First-principles data

- tetragonal SrCa₃Hf₂Sn₂O₁₂ [P4̄, No. 81]: PBEsol volume per atom 12.8 Å^3/atom
- tetragonal Cs₂InAlBrCl₅ [I4mm, No. 107]: PBE volume per atom 33.0 Å^3/atom
- orthorhombic WGeSi [Fmm2, No. 42]: PBE volume per atom 14.6 Å^3/atom
- monoclinic Al₄P₂NAs [Pm, No. 6]: PBEsol volume per atom 18.0 Å^3/atom
- hexagonal Ta₂NbC₃ [P6̄2m, No. 189]: PBEsol volume per atom 11.9 Å^3/atom
- monoclinic NbVO₅ [P2/m, No. 10]: PBEsol (remark: doubtful: it relaxed to a cell whose proportions differ from the given one's by over 8%) volume per atom 15.5 Å^3/atom
- monoclinic Cd₂HfSiO₆ [Cm, No. 8]: revPBE volume per atom 11.7 Å^3/atom
- tetragonal Pb₄HfTiSn₂O₁₂ [I4mm, No. 107]: PBEsol volume per atom 13.4 Å^3/atom
- monoclinic Zn₆Te₂SSe₃ [C2, No. 5]: PBEsol volume per atom 23.6 Å^3/atom
- tetragonal In₅P₃Bi₂ [I4̄m2, No. 119]: PBEsol volume per atom 29.9 Å^3/atom
- cubic Laves phase lanthanum dialuminide: PBEsol volume per atom 21.9 Å^3/atom
- ScBS2O [Cc]: LDA volume per atom 14.0 Å^3/atom
- cubic tin disulfide [Pa3̄, No. 205]: PBE volume per atom 21.8 Å^3/atom
- beta-Bi₂Pd: PBE+D3(BJ) volume per atom 24.0 Å^3/atom [expt.: volume 24.46 Å³/atom (diffraction)]
- MgLi2In [I4/mmm]: PBEsol volume per atom 18.3 Å^3/atom
- tetragonal KAgIn₂Se₄ [I4̄, No. 82]: PBE volume per atom 32.2 Å^3/atom
- rutile-type iridium oxide: r²SCAN+rVV10 volume per atom 10.5 Å^3/atom [expt.: volume 10.68 Å³/atom (diffraction)]
- monoclinic Ti₅NiPd₂Si₈ [Pm, No. 6]: PBEsol volume per atom 14.1 Å^3/atom
- orthorhombic KNaTe [Pnma, No. 62]: PET-OMat-S (machine-learned potential) volume per atom 34.9 Å^3/atom [expt.: volume 33.78 Å³/atom (diffraction)]
- monoclinic In₃P₂As [Pm, No. 6]: PBEsol volume per atom 26.3 Å^3/atom
- cubic Na₄HF₃ [Pm3̄m, No. 221]: PBEsol volume per atom 12.6 Å^3/atom
- K4P3 [Cmcm]: PET-MAD-S 1.6 (machine-learned potential) volume per atom 29.8 Å^3/atom [expt.: volume 29.86 Å³/atom (diffraction)]
- trigonal Hf₃Zr₃O₂ [P321, No. 150]: MACE-MPA-0 (machine-learned potential) volume per atom 17.7 Å^3/atom
- alpha-quartz germanium dioxide: rigid-ion Morse (force field) volume per atom 16.6 Å^3/atom [expt.: volume 13.54 Å³/atom (298 K, diffraction)]
- In2AsSb [Pmn21]: PBE volume per atom 33.0 Å^3/atom
- hexagonal CuBi [P6₃/mmc, No. 194]: PBEsol volume per atom 20.8 Å^3/atom
- zincblende aluminum phosphide [F4̄3m, No. 216]: PET-OMat-S (machine-learned potential) volume per atom 20.9 Å^3/atom
- monoclinic Ta₃NbP₄ [C2, No. 5]: PBEsol volume per atom 15.5 Å^3/atom
- trigonal Cu₆Br₅Cl [P31m, No. 157]: GFN1-xTB (tight binding) volume per atom 23.9 Å^3/atom
- cubic Ca₄Cl₅F₃ [P4̄3m, No. 215]: LDA volume per atom 19.5 Å^3/atom
- rhombohedral InGaAs₂ [R3m, No. 160]: PET-OMAD-S (machine-learned potential) volume per atom 25.5 Å^3/atom
- cubic MgZn₃O₄ [P4̄3m, No. 215]: PBE volume per atom 12.3 Å^3/atom